Simulation summary

r²SCAN+SOC predicts that Ag₅H₃F₂ [#12] (remark: doubtful: it includes the strain energy of another functional's geometry) has an E_form of -0.33 eV atom⁻¹.

r²SCAN predicts that MnPt₅ [#65] has a net spin moment of 0.87 Bohr magnetons per atom.

HSE06 gives MnP-type nickel monosilicide [#62] (uniaxial strain ε = -3% along [001]) an electronic density of states near the Fermi level (within about 0.2 eV) of 0.185 states/eV per atom.

PBEsol gives MgAgAsO₄ [#63] (remark: doubtful) a m_h* (harmonic average over directions) of 2.378 mₑ.

r²SCAN gives alpha-Al₄SiC₄ (uniaxial strain ε = +0.75% along [112̄0]) a lowest q = 0 optical phonon frequency ν_opt (minus sign if imaginary) of 84.74 cm-1, a one-third of the trace of the high-frequency dielectric tensor of 7.148 and a long-wavelength refractive index n_∞ averaged over polarisation directions of 2.674.

r²SCAN predicts that RhLiCu₄ [#216] has a density of 8.067 g/cc, an average nearest-neighbor distance of 2.502 Å, a length of lattice vector a of 6.692 Å and a ⟨d⟩ from the Li site to its 16 NNs of 2.805 Å.

SevenNet-0+D3(BJ) (machine-learned potential) predicts that Cd₂HgBe₂Se₅ [#160] (remark: without LO-TO splitting) has a highest optical phonon frequency at Γ of 492 cm-1.

MACE-MPA-0 (machine-learned potential) predicts that Pb₅Si₃ [#38] has an E_form of 0.35 eV atom⁻¹.

HSE06 predicts that Ir₂CuZn₃ [#65] has an E_form of -0.26 eV atom⁻¹.

PBEsol gives YPt2In [Fm-3m] an E_form of -0.90 eV atom⁻¹.

r²SCAN gives MgZn₅S₂Se₄ [#8] a static relative permittivity of 8.7.

PBEsol predicts that Cs₂RhF₅ [#123] has a C44 of 11.46 GPa, a ν_VRH of 0.274, a speed of sound (longitudinal, polycrystalline) of 3.059 km/s, an aggregate shear-wave velocity V_S of 1.707 km/s and a Debye temperature (elastic) of 203.9 K.

r²SCAN predicts that Hg₂STe [#115] ((001)-plane biaxial strain: +3%) (remark: without LO-TO splitting) has a highest optical phonon frequency at Γ of 198 cm-1.

PBEsol gives LaLu₃Se₄F₄ [#44] a lowest q = 0 optical phonon frequency ν_opt (minus sign if imaginary) of 62.47 cm-1, a one-third of the trace of the high-frequency dielectric tensor of 6.859 and a long-wavelength refractive index n_∞ averaged over polarisation directions of 2.619.

rev-vdW-DF2 predicts that 1T-hafnium(IV) sulfide [#164] (uniaxial strain ε = -1.5% along [112̄0]) (remark: without LO-TO splitting) has a highest optical phonon frequency at Γ of 332 cm-1. As measured, unstrained HfS2 (P-3m1) has a highest zone-centre phonon of 336 cm⁻¹ (single crystal, Raman scattering).

PBEsol gives SrGa2P2 [P63/mmc] a cell volume per atom of 21.9 A^3/atom.

HSE06 predicts that L12 Pd₃Ag (-2.25% biaxial strain parallel to (001), zero out-of-plane strain) has a calculated energy band gap of 0.00 eV.

MACE-MPA-0 (machine-learned potential) predicts that TiNiCuAl [#216] ((001)-plane biaxial strain: -1%) has a cell volume per atom of 13.1 A^3/atom.

r²SCAN predicts that Cd₂Hg₂ZnSe₅ [#8] ((001)-plane biaxial strain: -0.75%) has a strain-induced change in total energy of 0.588 meV atom⁻¹ and an average of the two in-plane principal stresses (tension taken as positive) of -0.453 GPa.

r²SCAN predicts that CdZn5Se6 [P-4m2] has a cell volume per atom of 23.7 A^3/atom.

rVV10 gives BiSbTe₃ [#31] an E_form of -0.12 eV atom⁻¹.

mBEEF predicts that rubidium hexafluorohafnate(IV) [#225] has a calculated energy band gap of 8.13 eV.

r²SCAN predicts that Sc₂CAs [#194] has a cell volume per atom of 16.3 A^3/atom.

r²SCAN gives MgCd₂Se₃ [#36] a Γ-point frequency of the computational cell's topmost phonon branch of 280.1 cm-1 and a CdSe–MgSe mixing energy (P63mc endmembers as reference) of 1.409 meV atom⁻¹.

LDA gives VHfCN [#109] (remark: doubtful: it includes the strain energy of another functional's geometry) an E_form of -1.17 eV atom⁻¹.

PBEsol predicts that Sr2MgAl [R3m] has an E_form of -0.02 eV atom⁻¹.

PBEsol gives AgIn₅ [#123] a K_0 of 50 GPa.

LDA+U predicts that Cd₂CuZnO₄ [#111] has a cell volume per atom of 12.4 A^3/atom.

TM predicts that SrCu₂O₂ [#141] (uniaxial strain ε = -1% along [001]) has a cell volume per atom of 14.3 A^3/atom.

r²SCAN0 gives ScGaN₂ [#10] a cell volume per atom of 10.3 A^3/atom.

r²SCAN+D3(BJ)-ATM gives AgIrS₂ [#160] (in the KIrS₂ lattice) (remark: doubtful) a one-third of the trace of the high-frequency dielectric tensor of 15.61 and a long-wavelength refractive index n_∞ averaged over polarisation directions of 3.950.

r²SCAN gives Al4CO4 [Cmc21] (+0.75% uniaxial strain along [001]) a lowest q = 0 optical phonon frequency ν_opt (minus sign if imaginary) of 158.7 cm-1.